First-principles data

crystal & space group & system & method & remark & result & measured \\
\hline
Zr$_{3}$P (001) & P4$_{2}$/n & - & r2SCAN & - & surface energy σ 1.9 J/m^2 & - \\
NaPaO3 & Pm-3m & - & r²SCAN+rVV10 & - & formation energy from the elements -3.2 eV/atom & - \\
Ti6AuGa & Pm-3 & - & a learned potential, on slabs that it relaxed and DFT didn't & - & Wulff-averaged surface energy from slabs optimized by a machine learning interatomic potential without DFT relaxation 2.32 J/m^2; percentage area of the dominant form in the equilibrium habit, from slabs optimised with a machine-learned interatomic potential and not DFT 46 %; Wulff shape flatness (MLIP-relaxed slabs, no DFT relaxation) 1; elongation of the Wulff construction from slabs optimized with a machine learning interatomic potential but not with DFT 1; Wulff particle sphericity Ψ (surface slabs relaxed by a machine-learning force field, not DFT) 0.98 & - \\
BaAl$_{2}$Si$_{2}$O$_{8}$ & C2/c & - & r2SCAN & - & self-trapping energy E$_{ST}$ for electrons 0.21 eV; electron polaron level depth (E$_{CBM}$ − ε$_{pol}$) 1.36 eV & - \\
Rb2Pt3S4 & Fmmm & - & HSE06 & - & V/N 26 Å^3/atom & volume 25.59 Å³/atom (diffraction) \\
Zr$_{3}$O (10-10) & R-3c & - & r2SCAN & - & work function φ 3.1 eV & - \\
Sr$_{3}$YMg$_{8}$(PO$_{4}$)$_{8}$ & P3 & - & PBE0 & - & calculated E$_{g}$^dir 2.50 eV; calculated density 3.06 g/cm³; formation energy with respect to competing phases 55 meV per atom & - \\
TaAu$_{5}$ & P4/mmm & - & r2SCAN & - & magnetic moment per atom 0.0 Bohr magnetons per atom & - \\
perovskite HoCrO$_{3}$ & - & - & r²SCAN+rVV10 & 4f moments left out & maximum on-site magnetic moment 2.33 μB; magnetization 0.00 T; energy of the lowest non-ferromagnetic order relative to the ferromagnetic state -34 meV per magnetic atom & ordered moment 7.75 μB (for Ho, canted structure, neutron diffraction) \\
SrCa5O6 & P-3m1 & - & r2SCAN & - & calculated E$_{g}$^dir 4.33 eV & - \\
HfTaRu2 & Fm-3m & (110) surface & r2SCAN & - & surface energy σ 2.1 J/m^2 & - \\
Ba$_{24}$W$_{7}$O$_{42}$(SO$_{6}$) & Fm-3m & - & r2SCAN & - & magnetic moment per atom 0.0 Bohr magnetons per atom & - \\
CaMg7Hg8O16 & C2/m & - & B3LYP & - & V/N 14 Å^3/atom & - \\
α-NaFeO2-type KBiS$_{2}$ & - & - & DD-r²SCANH with spin-orbit coupling & - & calculated band gap E$_{g}$ 1.8 eV & band gap 1.55 eV (powder, diffuse reflectance) \\
ZnCN$_{2}$ & I-42d & - & an optimally tuned hybrid with spin-orbit coupling & - & calculated band gap E$_{g}$ 6.0 eV & band gap 4.32 eV (indirect gap) \\
orthorhombic LaGaO$_{3}$ & Pnma & - & r2SCAN & - & formation energy from the elements -3.0 eV/atom & - \\